{"compound": "TmNi2P2", "space_group": "I4/mmm", "method": "DFT (r2SCAN)", "cell volume per atom [Å^3/atom]": 13.6}
{"compound": "paratellurite (tellurium(IV) oxide)", "system": "no spin", "method": "r²SCAN+U", "cell volume per atom [Å^3/atom]": 15.1, "experimental value": "TeO2 (P41212): volume = 14.70 Å³/atom (diffraction)"}
{"compound": "PbBiO(AsO4)", "space_group": "C2/m", "method": "DFT (r2SCAN)", "cell volume per atom [Å^3/atom]": 15.1}
{"compound": "α-cristobalite SiO2", "space_group": "P41212", "method": "r²SCAN+rVV10", "cell volume per atom [Å^3/atom]": 13.5, "experimental value": "volume = 14.35 Å³/atom (diffraction)"}